DFT results

crystal  space group  system  theory  remark  result  experiment
Mo2RuCuAl8  Pmm2  -  PET-OMAD-S (machine-learned potential)  without LO-TO splitting  highest zone-center phonon 429 cm-1  -
AlAu3GaLa  P2/m  -  PET-OMat-S (machine-learned potential)  -  volume 20 Å³/atom  -
CoGaW2  Fm-3m  -  WC  -  magnetic moment 0.3 μB/atom  -
CrF3  R-3c  spins alternating (0001) planes  PBEsol+U  -  largest spin moment on one atom 2.848 μB  CrF3 (rhombohedral VF3 type, R-3c): ordered moment = 3 μB (for Cr, neutron diffraction)
C2Ge2PbSi3  Cmm2  -  DFT-PBE  -  density of states within about 0.2 eV of the Fermi level 0.324 states/eV per atom  -
Sc3SbTe6  R3m  -  DFT (LDA)  -  density of states within about 0.2 eV of the Fermi level 0.110 states/eV per atom  -
Cl2Li5PS4  Amm2  ε_[010] = -0.75%, uniaxial  DFT-HSE06  -  computed smallest direct gap 4.018 eV  -
CuFe2Co2Ni7  P-4m2  +3.38% shear strain between [110] and [001]  DFT-PBEsol  -  computed band gap 0.0 eV  -
CoPdSi2  P2_1  -  DFT-PBEsol  -  volume 12 Å³/atom  -
Ni2P2Y  I4/mmm  -  DFT-PBEsol  -  density of states within about 0.2 eV of the Fermi level 0.298 states/eV per atom  -
C12CdLi  P6/mmm  -  DFT-PBEsol  -  density of states within about 0.4 eV of the Fermi level 0.134 states/eV per atom  -
Ge5N8Si  Pm  ε_[001] = +0.75%, uniaxial  DFT-PBEsol  -  electron effective mass 0.29 m_e  -
galena (lead(II) sulfide)  -  ε_[001] = +2.4%, uniaxial  PET-OMat-S (machine-learned potential)  without LO-TO splitting  highest zone-center phonon 42 cm-1  unstrained PbS (Fm-3m): highest zone-centre phonon = 65.04 cm⁻¹ (300 K, zone-centre TO phonon)
Zr3V2CN4  R-3m  on the lattice of Ti3V2CN4  DFT-PBE  -  density of states within about 0.2 eV of the Fermi level 0.358 states/eV per atom  -
TiSiC2  R3m  +1% biaxial strain in the (0001) plane  optB88-vdW  -  volume 12 Å³/atom  -
CoMnPtRu  P4mm  constrained to the MnFePtCo lattice  DFT-PBE  -  magnetic moment 1.4 μB/atom  -